DFT results

crystal, space group, system, functional, remark, result, measured
Pt2CuAl, I-4m2, with the lattice vectors of Ag2CuAl, DFT (PBEsol), -, "average DOS within approximately ±0.2 eV of the Fermi level 0.391 states/eV per atom; avg. Fermi velocity vF 6.523 10⁵ m/s; ħω_p,c 7.133 eV; direction-averaged ρλ 11.02 10⁻¹⁶ Ω m²; ρλ figure of merit for basal-plane transport 15.90 10⁻¹⁶ Ω m²; product of resistivity and electron mean free path along the c direction 6.824 10⁻¹⁶ Ω m²", -
ordered NbSe0.5Te1.5, -, "2D sheet, uniaxial strain εxx = -0.8%, x ∥ shortest lattice vector", DFT-LDA, -, average DOS within approximately ±0.2 eV of the Fermi level 0.922 states/eV per atom, -
B1 ScAs, -, -, DFT (PBE), -, average DOS within approximately ±0.2 eV of the Fermi level 0.136 states/eV per atom; Drude plasma energy ħω_p averaged over directions 2.896 eV; direction-averaged ρλ 41.85 10⁻¹⁶ Ω m², -
TaNbAsP, Imm2, -0.5% biaxial strain in the (100) plane, DFT (PBE), "doubtful: the k-mesh, or the interpolation on it, may be too coarse", average DOS within approximately ±0.2 eV of the Fermi level 0.149 states/eV per atom, -
TiFeO3, Cmcm, -, DFT (PBEsol), -, average DOS within approximately ±0.2 eV of the Fermi level 0.449 states/eV per atom; spin polarization near EF -99.61 %; max. atomic spin moment ms 3.616 Bohr magnetons, "TiFeO3 (R-3): ordered moment = 4 μB (for Fe, approximate, neutron diffraction)"
HgPbO3, R32, "(0001) biaxial strain, ε = +1%", DFT (PBEsol), doubtful, average DOS within approximately ±0.2 eV of the Fermi level 0.165 states/eV per atom, -
Ni3CuIn2, P-6m2, at 12 GPa, DFT (PBE), -, average DOS within approximately ±0.2 eV of the Fermi level 0.483 states/eV per atom, -
InAu2Sb3, Imm2, -, AM05, -, average DOS within approximately ±0.2 eV of the Fermi level 0.466 states/eV per atom, -
NaMnP, P4/nmm, -, DFT (PBEsol), -, average DOS within approximately ±0.2 eV of the Fermi level 0.525 states/eV per atom; spin polarization near EF -35.40 %; max. atomic spin moment ms 1.302 Bohr magnetons, "ordered moment = 3.63 μB (for Mn, at 15 K, by neutron diffraction)"
infinite-layer CaCoO2, P4/mmm, +2% strain applied along the [100] axis, PW91, -, average DOS within approximately ±0.2 eV of the Fermi level 0.763 states/eV per atom; avg. Fermi velocity vF 2.709 10⁵ m/s; spin polarization near EF -73.83 %; max. atomic spin moment ms 1.694 Bohr magnetons, -
Sr3Ga, Fm-3m, -, DFT (r2SCAN), -, average DOS within approximately ±0.2 eV of the Fermi level 0.730 states/eV per atom; avg. Fermi velocity vF 3.881 10⁵ m/s, -
FeI2, -, "2D sheet, uniaxial strain εxx = -1%, x ∥ shortest lattice vector", DFT (PBEsol), -, average DOS within approximately ±0.2 eV of the Fermi level 1.125 states/eV per atom; spin polarization near EF -96.65 %; max. atomic spin moment ms 3.355 Bohr magnetons; energy difference ΔE with respect to the unstrained lattice 0.513 meV atom⁻¹; uniaxial membrane stress (negative in compression) -0.380 N/m, -
MoReS3Se, P3m1, "(0001) biaxial strain, ε = -1%", PBE+D3(BJ), -, average DOS within approximately ±0.2 eV of the Fermi level 0.362 states/eV per atom; energy difference ΔE with respect to the unstrained lattice 2.028 meV atom⁻¹; average in-plane stress (σxx + σyy)/2 (tensile > 0) -1.934 GPa, -
TiAgIr2, P4/mmm, -, DFT (PBEsol), -, "average DOS within approximately ±0.2 eV of the Fermi level 0.779 states/eV per atom; avg. Fermi velocity vF 3.098 10⁵ m/s; Drude plasma energy ħω_p averaged over directions 4.304 eV; basal-plane Drude plasma energy ħω_p 4.624 eV; ħω_p,c 3.579 eV; direction-averaged ρλ 10.04 10⁻¹⁶ Ω m²", -
NaGa4, I4/mmm, "+1% [001] uniaxial strain, lateral dimensions fixed", DFT-LDA, -, average DOS within approximately ±0.2 eV of the Fermi level 0.192 states/eV per atom; energy difference ΔE with respect to the unstrained lattice 0.652 meV atom⁻¹; stress along the uniaxial loading direction (positive for tension) 1.364 GPa, -
ZnCu2, I4/mmm, on the lattice of MgCu2, PW91, -, average DOS within approximately ±0.2 eV of the Fermi level 0.310 states/eV per atom, -
AlLa, Pm-3m, -, DFT (r2SCAN), -, average DOS within approximately ±0.2 eV of the Fermi level 0.302 states/eV per atom; avg. Fermi velocity vF 5.328 10⁵ m/s; Voigt–Reuss–Hill shear modulus 31.75 GPa; modulus of elasticity (Hill average) 78.99 GPa; elastic stiffness c11 71.18 GPa; elastic stiffness c12 41.56 GPa, -
MnNi3, P-6m2, -, DFT (PBE), -, average DOS within approximately ±0.2 eV of the Fermi level 1.962 states/eV per atom; avg. Fermi velocity vF 1.993 10⁵ m/s; max. atomic spin moment ms 0.001 Bohr magnetons, "MnNi3 (alloy, Pm-3m): ordered moment = 3.2 μB (for Mn, Neutron diffraction)"
Se, Pm-3m, -, DFT (PBEsol), -, average DOS within approximately ±0.2 eV of the Fermi level 0.497 states/eV per atom; avg. Fermi velocity vF 15.88 10⁵ m/s, -
Zr2Co2In, P4/mbm, "+3% [100] uniaxial strain, lateral dimensions fixed", DFT (PBEsol), "doubtful: the k-mesh, or the interpolation on it, may be too coarse", average DOS within approximately ±0.2 eV of the Fermi level 0.925 states/eV per atom, -
TaWSe4, P2/m, -, DFT (PBEsol), -, average DOS within approximately ±0.2 eV of the Fermi level 0.495 states/eV per atom, -
Sr2NdIn, Fm-3m, -, DFT (PBE), -, average DOS within approximately ±0.2 eV of the Fermi level 2.347 states/eV per atom; avg. Fermi velocity vF 1.060 10⁵ m/s; spin polarization near EF 71.11 %; max. atomic spin moment ms 3.458 Bohr magnetons, -
Ta4WC5, C2/m, -, DFT-LDA, -, average DOS within approximately ±0.2 eV of the Fermi level 0.327 states/eV per atom, -
Ru, -, -, RPBE, -, average DOS within approximately ±0.2 eV of the Fermi level 0.869 states/eV per atom; avg. Fermi velocity vF 6.159 10⁵ m/s, -